| Formula | Symmetry | System | Theory | Remark | Result | measured |
|---|---|---|---|---|---|---|
| Al6Sb4Te3 | R3, No. 146 | - | r2SCAN+rVV10 | - | volume 30.1 Å³ per atom | - |
| Sr2Bi2ZnTi3O12 | Cm | - | r²SCAN | - | electronic permittivity 4.80; lowest optical vibration at Γ 72 cm⁻¹; highest vibration at Γ, with the longitudinal shift 837 cm⁻¹ | - |
| Ba2MoO4 | Immm | - | r2SCAN+U | - | bulk modulus 122 GPa | - |
| Li3Mg2ZnAs3 | I-4m2 | - | DD-RSH-CAM with spin-orbit coupling | - | calculated excess of the least direct gap over the band gap by DD-RSH-CAM 0.36 eV | - |
| ZnAlON | Pna21, No. 33 | - | r²SCAN | - | shear modulus 79 GPa; Young's modulus 204 GPa | - |
| Ca3HfSn2N6 | P-3m1, No. 164 | - | HSE06 with spin-orbit coupling where it matters, at 300 K | - | density-of-states mass of the electrons in HSE06 1.94 mₑ | - |
| Zn2Si2As3P (001) | C2, No. 5 | - | r²SCAN | - | surface energy 0.88 J/m² | - |
| Sr4V2O4(Se2O5)(SeO3)4 | Fdd2, No. 43 | - | r²SCAN | - | energy of formation -1.92 eV per atom | - |
| Ta4OsSi3 | I4/mcm, No. 140 | - | r²SCAN | - | volume 15.2 Å³ per atom | - |
| Sn17Te7S24Cl20 | P1 | - | HSE06 | - | calculated least direct gap 0.21 eV | - |
| Li4Au2InSn | I-42d, No. 122 | - | r²SCAN | - | volume 17.0 Å³ per atom | - |
| NiAs-type MgSe | - | - | r²SCAN | - | volume 20.4 Å³ per atom | - |
| PtAg | P-6m2, No. 187 | - | r²SCAN | - | energy of formation -0.07 eV per atom | - |
| Li4CdZnS4 | P-42m | - | r2SCANh | - | energy of formation -1.20 eV per atom | - |
| KBaPb2Hf2TiTaS12 | P1, No. 1 | - | r2SCAN with the gap of HSE06, with independent particles | - | film's extinction coefficient k at 248 nm 1.71; film's refractive index n at 248 nm 2.08 | - |
| BaLaAlO4 | P212121, No. 19 | - | HSE06 | - | calculated least direct gap 6.07 eV | - |
| delafossite AgCoO2 | R-3m | temperature: 300, mass of: Ag, mass: 300.0 | Boltzmann equation in r2SCAN+U, with Ag's mass set to 300 | - | share of the lattice thermal conductivity that is tunnelling between modes at 300 K by the Boltzmann equation in r2SCAN+U, with one element's mass changed 0.12 %; share of the heat-carrying phonons' scattering that is by four-phonon collisions at 300 K by the Boltzmann equation in r2SCAN+U, with one element's mass changed 9.6 %; free path beyond which half of the heat is carried at 300 K by the Boltzmann equation in r2SCAN+U, with one element's mass changed 92.9 nm; lattice thermal conductivity along a at 300 K by the Boltzmann equation in r2SCAN+U, with one element's mass changed 99.34 W/(m K); lattice thermal conductivity along b at 300 K by the Boltzmann equation in r2SCAN+U, with one element's mass changed 99.34 W/(m K); lattice thermal conductivity along c at 300 K by the Boltzmann equation in r2SCAN+U, with one element's mass changed 37.42 W/(m K) | - |
| CrGe2 | I4/mmm, No. 139 | - | r²SCAN | - | shear modulus 62 GPa; Young's modulus 139 GPa | - |
| MgZr3N4 | P63/mmc, No. 194 | - | r²SCAN | - | resistivity at 300 K of a square wire 8 nm wide in r2SCAN 131.8 μΩ cm | - |
| Rb7NbBi2Sb2 | P21, No. 4 | - | r2SCAN+rVV10 | - | volume 42.8 Å³ per atom | - |
| HfTi2Nb3 | Cmmm | (100) surface | PBEsol | - | work function 4.54 eV | - |
| Mg2HfIr2Cu (103) | P4/mmm, No. 123 | - | r²SCAN | - | surface energy 1.62 J/m² | - |
| GePo7O16 | C2/c, No. 15 | - | HSE06 | - | calculated band gap 3.28 eV | - |
| 2H-SiC | - | temperature: 300, grain: 20 | Boltzmann equation in r2SCAN | - | mean lattice thermal conductivity at 300 K by the Boltzmann equation in r2SCAN 477.40 W/(m K); lattice thermal conductivity in its worst direction at 300 K by the Boltzmann equation in r2SCAN 428.88 W/(m K); ratio of the best direction's lattice thermal conductivity to the worst's at 300 K by the Boltzmann equation in r2SCAN 1.17; mean width of the phonons, as a share of their frequency, at 300 K by the Boltzmann equation in r2SCAN 0.13 %; share of the lattice thermal conductivity that is tunnelling between modes at 300 K by the Boltzmann equation in r2SCAN 0.01 %; mean lattice thermal conductivity in r2SCAN at 300 K in grains of 20 nm 34.4 W/(m K) | SiC (phase not stated): thermal conductivity 500 W/(m K) (approximate) |
| Zr4N3 | P4/mmm | - | PBEsol | - | volume 13.5 Å³ per atom | - |
| Sn5Sb6 | R-3m | - | r²SCAN | - | bulk modulus 43 GPa | - |
| Mg4P6N12Te (11-20) | P63mc, No. 186 | - | r²SCAN | may be polar | surface energy 1.23 J/m² | - |
| Ho2Fe3Si5 | P4/mnc, No. 128 | - | r²SCAN | 4f moments left out; the magnetic order is undecided | net moment 0.00 μB per atom | - |
| Ag2InRhO4 | P-31m | - | HSE06 | - | net moment 0.00 μB per atom | - |
| Li2MgHg | Fm-3m | - | phonons alone in r2SCAN, at 300 K | - | mean free path of electrons at 300 K in r2SCAN 10.0 nm | - |
| TiSnO3 | P6322 | - | r²SCAN | - | bulk modulus 32 GPa | TiSnO3 (R-3): bulk modulus 23 GPa (synchrotron powder diffraction in a diamond anvil cell to 19 GPa) |
| CaPt2Be2 | I4/mmm | - | r²SCAN | - | volume 15.6 Å³ per atom | - |